compound  space group  case  theory  atomic volume [Å³/atom]  experiment
AlGaN2  P3m1  -  r2SCAN+rVV10  10.8  -
InGaPAs  Cm  biaxial ε∥ = -1.5%, (001) plane  PET-MAD-S 1.6 (machine-learned potential)  23.7  -
K2Be2AsP  P-6m2  -  PBE  21.7  -
HfSiO4  I-4m2  biaxial ε∥ = -1.5%, (001) plane  SevenNet-l3i5 (machine-learned potential)  11.4  unstrained HfSiO4 (I41/amd): volume = 10.73 Å³/atom (diffraction)
La2Mn2O3Se2  I4/mmm  -3% strain applied along the [100] axis  r2SCAN  17.8  -
Ru8CuAl7  I4/mmm  biaxial ε∥ = +1.5%, (001) plane  r2SCAN  13.4  -
NaLiO  F-43m  -  PBEsol  11.6  -
cubic perovskite CaSnO3  Pm-3m  -  MACE-MPA-0 (machine-learned potential)  13.5  volume = 10.97 Å³/atom (diffraction)
LaAlTa2O8  C2  biaxial ε∥ = -1%, (100) plane  PBE  13.3  -
gamma-TiCu  P4/nmm  -  PET-OMat-S (machine-learned potential)  14.3  volume = 14.22 Å³/atom (diffraction)
ScInSi2O7  C2  biaxial ε∥ = -1%, (001) plane  SevenNet-l3i5 (machine-learned potential)  12.0  -
TaW  Cmme  -  PBE  17.1  -